Calculated properties

tetragonal CuPtW (No. 107) by AM05 => cell volume per atom 13.9 A^3/atom
C16H4I4Sb4 (P-1), at 1.5 GPa by rVV10 => electronic density of states near the Fermi level (within about 0.4 eV) 0.071 states/eV per atom
trigonal Ge2Se6Te (No. 162) by HSE06+D3(BJ) (remark: doubtful: it includes the strain energy of another functional's geometry) => formation energy -0.09 eV per atom
tetragonal GaSc5Te4 (No. 87), at 2 GPa by r²SCAN => unit-cell edge length a 9.161 angstrom, length of lattice vector c 5.760 angstrom, density 5.530 g/cm^3, average nearest-neighbor distance 2.774 angstrom, shortest Ga nearest-neighbour distance 2.657 angstrom, maximum distance from Ga to its first-shell neighbors 2.880 angstrom
hexagonal Co7Fe (No. 187) by r²SCAN => formation energy 0.02 eV per atom
SnSi5N8 (Pm), +6.75% shear strain between [010] and [001] by r²SCAN => calculated band gap Eg 3.53 eV
triclinic C7H9NO2Se (No. 1) by rVV10 => cell volume per atom 9.8 A^3/atom
orthorhombic AlCa2Ir2 (No. 71) by DFT-LDA (remark: doubtful: it includes the strain energy of another functional's geometry) => formation energy -0.62 eV per atom
hexagonal manganese(II) telluride (MnTe) (No. 194), +2% biaxial strain in the (0001) plane, other dimensions held by MACE-MPA-0 (machine-learned potential) => elastic strain energy 6.176 meV atom⁻¹, mean in-plane stress σ∥ (positive = tensile) 2.021 GPa
trigonal I2SeSr2 (No. 164), on the lattice of Sr2TeI2 by rev-vdW-DF2 => median of the optical transition energies 6.134 eV
ZrCo2Sb2 (P-3m1), at 3 GPa by PBEsol+DMFT => largest local d moment surviving at long times in the paramagnet 0.160 Bohr magnetons, maximum instantaneous local moment of a d shell 1.383 Bohr magnetons, quasiparticle mass renormalisation 1.323
rhombohedral BaCuZn2 (No. 166) by rSCAN => formation energy -0.16 eV per atom
FeRh3Ni3 (I4mm) by HSE (remark: doubtful: the cell isn't fully relaxed) => electronic density of states near the Fermi level (within about 0.2 eV) 0.561 states/eV per atom, spin polarisation near the Fermi level -52.87 %, largest atomic spin magnetic moment 3.509 Bohr magnetons
orthorhombic Ni4PtRuSi6 (No. 25) by HSE => electronic density of states near the Fermi level (within about 0.4 eV) 0.159 states/eV per atom
Cu4MnTe3Se (Cm) by SOGGA11 => calculated band gap Eg 0.00 eV
AlCTi2 MAX phase (No. 194), -3% uniaxial strain along [1-100], other dimensions held by HSE => electronic density of states near the Fermi level (within about 0.2 eV) 0.242 states/eV per atom, elastic strain energy 14.34 meV atom⁻¹, σ (uniaxial, tension positive) -11.30 GPa
hexagonal ClHOSr (No. 186) by HSE => calculated Eg (direct) 6.554 eV
orthorhombic ordered YSc0.5Ga0.5N2 (No. 47) by Hartree-Fock => calculated band gap Eg 8.72 eV
tetragonal Nb8Ru (No. 139) by DFT-LDA => electronic density of states near the Fermi level (within about 0.2 eV) 0.966 states/eV per atom
orthorhombic CdK2SiTe4 (No. 42), +1.5% biaxial strain in the (010) plane by r²SCAN+rVV10 => calculated Eg (direct) 1.054 eV
hexagonal Au5La (No. 191), on the lattice of PuAu5 by DFT-LDA => electronic density of states near the Fermi level (within about 0.2 eV) 0.507 states/eV per atom
Cr2Fe5Ni (I4/mmm) by GGA-PBEsol (remark: doubtful) => electronic density of states near the Fermi level (within about 0.2 eV) 1.003 states/eV per atom, spin polarisation near the Fermi level -31.55 %, GH 129.7 GPa, isotropic Young's modulus in the Voigt–Reuss–Hill (VRH) scheme 313.5 GPa, second-order elastic constant C11 415.7 GPa, second-order elastic constant C12 16.55 GPa
tetragonal PtRh2Zr3 (No. 123) by r²SCAN => cell volume per atom 18.0 A^3/atom
orthorhombic CoNi5Si3 (No. 38) by r²SCAN+rVV10 => cell volume per atom 10.5 A^3/atom
dimorphite (As4S3) (Pnma), at 1 GPa by rev-vdW-DF2 => cell volume per atom 24.0 A^3/atom; vs experiment: As4S3 (Pnma) at ambient pressure: volume = 26.08 Å³/atom (diffraction)
orthorhombic FeIr3V2 (No. 65) by r²SCAN+rVV10 (remark: doubtful) => magnetic moment per atom 0.13 μB/atom
Mn3AlB4 (Pmmm), -2% biaxial strain in the (001) plane by GGA-PBEsol => cell volume per atom 8.1 A^3/atom
Pt2Si3 (P63/mmc) by PET-OMat-S (machine-learned potential) => formation energy -0.54 eV per atom
monoclinic S5Sn6 (No. 12), +0.8% uniaxial strain along [001] by r²SCAN => maximum distance from S to its first-shell neighbors 3.368 angstrom, mean lateral strain ε_lat -0.344 %
γ-titanium aluminide (No. 123), +1.5% uniaxial strain along [110] by EAM (force field) => cell volume per atom 17.4 A^3/atom
MgVIr4Ga2 (P4/mmm) by r²SCAN => formation energy -0.56 eV per atom
tetragonal Sc2Zn (No. 139) by MACE-MPA-0 (machine-learned potential) => cell volume per atom 21.0 A^3/atom